Calculated properties

With SevenNet-0 (machine-learned potential), we obtain for MgZnGa₄O₈ (space group No. 216) a polycrystalline transverse sound velocity of 3.427 km s⁻¹ and an elastic Debye temperature θ_D of 517.1 K.
Calculations on B substituting for Si (site 4 of 4) in MoSi4C5 (space group P3m1) (1 in 16) with GFN1-xTB (tight binding) yield an electronic density of states near the Fermi level (within about 0.4 eV) of 0.307 states/eV per atom.
With LDA, we obtain for a (10-10)-cut slab of AuAgSn₂ (roughly 7 angstroms thick) an electronic density of states near the Fermi level (within about 0.2 eV) of 0.555 states/eV per atom.
Calculations on TiS₂ (space group No. 164) with PBE+D3(BJ) yield a volume of 17.9 Å3/atom. As measured, it has a volume of 19.14 Å³/atom (diffraction).
Calculations on MoAlGe (space group No. 153) with PBEsol yield a formation energy from the elements of -0.32 eV/atom.
Calculations on HfSnS₄ (space group No. 74) with MACE-MPA-0 (machine-learned potential) yield a formation energy from the elements of -0.95 eV/atom.
Calculations on a vanadium atom occupying a Hf lattice site (next to 4 S and 2 Se) in Hf₃ZrS₅Se₃ (space group No. 8) (substituted fraction x = 1/6) with LDA yield a theoretical E_LUMO − E_HOMO of 0.000 eV.
With r²SCAN+rVV10, we obtain for a two-dimensional crystal of GeBi₂Te₄ (space group No. 166) (1-layer-thick film) an IP of 5.36 eV.
Calculations on Ag substituting for Mg (7-fold site) in Mg3Sb2 (space group P-3m1) (1 in 18) with PET-MAD-S 1.6 (machine-learned potential) yield a substitution energy E_sub of 1.03 eV.
With PBE, we obtain for In₅PAs₂Sb₂ (space group No. 160) a stiffness matrix element C44 of 20.08 GPa, a Poisson's ratio ν_H in the Hill approximation of 0.336, an empirically estimated Vickers hardness of 2.456 GPa, an isotropic aggregate V_P of 3.542 km s⁻¹, a polycrystalline transverse sound velocity of 1.762 km s⁻¹ and an elastic Debye temperature θ_D of 186.1 K.
With PET-MAD-S 1.6 (machine-learned potential), we obtain for the (001) ZrVP surface (space group No. 62) (d_slab = 3.9 Å) a surface formation energy of 2.35 J/m^2.
With r2SCAN, we obtain for GaAl₆P₇ (space group No. 8) an a of 16.87 Å, a unit-cell parameter b of 3.874 Å and a c-axis lattice parameter of 9.482 Å.